Zn2SnGeP4 (I-4) was studied in HISS, where its calculated smallest direct gap equals 2.366 eV. Ba3Se2Te (P-3m1) was studied in GLLB-SC, where its calculated smallest direct gap equals 3.773 eV. Within TPSS, Cs2Mg2PSb (P4mm) is found to have a calculated smallest direct gap of 1.224 eV. Within HSEsol, Ga7 P1 Sb6 (#119) is found to have a calculated smallest direct gap of 0.717 eV. Within DFT-HSE06, Cu2 S2 Se2 Sn1 Zn1 (#5) is found to have a calculated smallest direct gap of 0.978 eV and a hole effective mass m<sub>h</sub>* harmonically averaged over directions of 0.315 m0. Within SCAN+rVV10, InMoO4F (C2/m) (-3% uniaxial strain along [001]) is found to have a calculated smallest direct gap of 4.476 eV. Within DD-PBE0, hexagonal Al<sub>4</sub>SiC<sub>4</sub> (under biaxial strain of +1.5% in the (0001) plane, other dimensions fixed) is found to have a calculated smallest direct gap of 2.635 eV. In experiments on unstrained Al4SiC4 (hexagonal wurtzite-type Al4SiC4, P63mc), the smallest direct gap is 3.2 eV (phase modulated spectroscopic ellipsometry). Within DFT-HSE06, H1 N1 Sr2 (#164) is found to have a calculated smallest direct gap of 2.655 eV. Within DFT-HSE06, ordered Zn<sub>0.5</sub>Hg<sub>0.5</sub>S (#31) ((001)-plane biaxial strain: +1.5%) is found to have a calculated smallest direct gap of 1.510 eV. Within DFT-PBEsol, Br6 Sr1 Th1 (#148) is found to have a calculated smallest direct gap of 4.057 eV. Within DFT-r2SCAN, As1 Ga1 In5 P5 (#156) is found to have a calculated smallest direct gap of 0.530 eV. Ba2 Lu2 O5 (#123) (under biaxial strain of +3% in the (001) plane, other dimensions fixed) was studied in DFT-PBEsol, where its calculated smallest direct gap equals 2.046 eV. Within HSE06+D3(BJ), In1 S1 (#166) ((0001)-plane biaxial strain: -2%) is found to have a calculated smallest direct gap of 2.036 eV. Measurements on unstrained In1 S1 (orthorhombic, Pnnm) find a smallest direct gap of 2.58 eV (single crystal, 10 K, optical absorption). Ca2 Mo1 O5 (#5) (pressure: 3 GPa) was studied in HSEsol, where its calculated smallest direct gap equals 4.693 eV. Within TPSSh, Ba1 K2 O7 Ta2 (#139) is found to have a calculated smallest direct gap of 3.358 eV. S4 Se6 Sn4 Ti1 (#156) ((0001)-plane biaxial strain: +0.75%) was studied in HISS, where its calculated smallest direct gap equals 1.591 eV. CaBiAsO6 (P312) (+1% biaxial strain in the (11-20) plane, other dimensions held) was studied in SG4, where its calculated smallest direct gap equals 1.872 eV. Ga2 Mg1 Se2 Te2 (#5) ((100)-plane biaxial strain: +2%) was studied in DFT-HSE06, where its calculated smallest direct gap equals 2.219 eV. Pb1 S3 Sn1 Tl2 (#8) was studied in LC-ωPBE+SOC (remark: doubtful: it relaxed to a cell whose proportions differ from the given one's by over 8%), where its calculated smallest direct gap equals 5.219 eV. Within DFT (LDA), Mg1 S1 (#136) is found to have a calculated smallest direct gap of 3.149 eV. AuGaSe2 (P42/m) (+1% biaxial strain in the (110) plane) was studied in SCAN0, where its calculated smallest direct gap equals 4.608 eV. In2 Li1 Sb1 Te2 (#119) ((110)-plane biaxial strain: -0.75%) was studied in DFT-r2SCAN, where its calculated smallest direct gap equals 0.759 eV. Within HISS, In2S3 (Fddd) is found to have a calculated smallest direct gap of 2.314 eV. Measurements on In2S3 (β, I41/amd) find a smallest direct gap of 2.03 eV (300 K, optical). Hg1 S1 Se2 Zn2 (#44) was studied in DFT (LDA), where its calculated smallest direct gap equals 0.173 eV.